DFT results

Calculations on dithallium trioxide (Tl2O3) (Ia-3, #206) (nonmagnetic calculation) with r2SCAN yield a cell volume per atom of 14.9 Å3/atom. As measured, Tl2O3 (Ia-3) has a volume of 14.62 Å³/atom (diffraction).
Calculations on a neutral Te vacancy in Zn2InAsTe2 (P3m1) with r2SCAN yield a vacancy-induced change in total magnetic moment of 0.00 μ_B.
Calculations on TbMnO3 (Pnma) with r²SCAN+U yield a cell volume per atom of 11.4 Å3/atom. Experiment gives it a volume of 11.43 Å³/atom (diffraction).
Calculations on Zr3CuGa3 (C2/m, #12) with r2SCAN yield a formation energy per atom of -0.62 eV atom⁻¹.
With PBE0, we obtain for Ba3La8SbF32 (P1, #1) a computed band gap of 3.21 eV.
Calculations on a (10-12) slab of Hf5Ge3 (P63/mcm, #193) with r2SCAN yield a surface energy of 1.88 J/m^2.
With r²SCAN+rVV10, we obtain for La2SnTe (C2/c, #15) an elongation of the equilibrium crystal shape of 1, a flatness of the equilibrium crystal shape of 1, a surface area fraction of the dominant form on the equilibrium crystal shape of 66 %, an average surface energy γ_avg of the Wulff particle of 0.684 J/m^2, a formation energy E_f of 5 nm NPs of -1.208 eV atom⁻¹ and a sphericity of the equilibrium crystal shape of 0.81.
Calculations on a (110) slab of MgCoO2 (P4/mmm, #123) with r²SCAN+U+rVV10 yield a valence band maximum below the vacuum level of 4.56 eV.
Calculations on Sr4CoO6 (R-3c) with r²SCAN+rVV10 yield a cell volume per atom of 13.9 Å3/atom.
Calculations on Ni3Fe4(PO4)6 (P-1, #2) with r²SCAN+U yield a largest local moment of 3.96 μ_B, a J_s of 0.00 T and an energy of the lowest non-ferromagnetic order relative to the ferromagnetic state of -17 meV per magnetic atom.
Calculations on a (0001) slab of beryllium (Be) (P63/mmc, #194) with r²SCAN+rVV10 yield an E_vac − E_F of 5.42 eV. In the lab, the (0001) surface of Be (P63/mmc) shows a work function of 5.1 eV (single crystal, (0001) face, photoelectric).
Calculations on a (010) slab of betaII-trilithium vanadate with HSE06, as a correction to r²SCAN+rVV10 yield an ionisation potential at the HSE06 level of 7.48 eV and an E_vac − E_CBM (HSE06, most stable face) of 1.74 eV.
With r2SCAN, we obtain for monoclinic cobalt diantimonide a bulk modulus of 107 GPa.
Calculations on BaTi4O6 (P4/mmm, #123) with r²SCAN+U yield a formation energy per atom of -2.93 eV atom⁻¹.
Calculations on Al2GeO5 (Cmcm, #63) with r2SCAN yield a magnetic moment per atom of 0.00 Bohr magnetons per atom.
Calculations on YNi7O12 (Im-3, #204) with r2SCAN yield a magnetic moment per atom of 0.35 Bohr magnetons per atom.
With r²SCAN+DMFT at 600 K with a fixed double counting, paramagnetic, we obtain for fcc cobalt metal (double counting: fixed, kelvin: 600) a PM-state E_gap (DMFT) of 0.0 eV. In experiments on Co (A1, Fm-3m), the band gap is 0 eV (metallic, no gap).
Calculations on Nb15SiB16 (Cmm2, #35) with r2SCAN yield a magnetic moment per atom of 0.00 Bohr magnetons per atom.
Calculations on 2H-niobium(IV) sulfide with r²SCAN+rVV10 yield an interlayer sliding barrier of 1.96 meV Å⁻² and a sliding barrier ΔE_slide (larger value if there are two inequivalent gaps) of 1.96 meV Å⁻².
With r2SCAN, we obtain for CrNiP (Pnma, #62) a cell volume per atom of 11.8 Å3/atom.
Calculations on the (110) surface of MgZnSnO4 (Imma) with r2SCAN yield a surface energy of 1.27 J/m^2.
Calculations on Sr8Y3Cu8ZrNb4O32 (Cm, #8) with r2SCAN yield a cell volume per atom of 12.4 Å3/atom.
With HSE06, we obtain for ZrTaN3 (Pnma) a computed minimum direct energy gap of 0.47 eV, a computed E_gap with SO coupling of 0.49 eV, a ρ_calc of 9.84 g/cc and an energy relative to the most stable decomposition products of 57 meV/atom.
Calculations on BaHf4N6 (C2/m, #12) with HSE06 yield a computed minimum direct energy gap of 2.31 eV and a computed E_gap with SO coupling of 2.23 eV.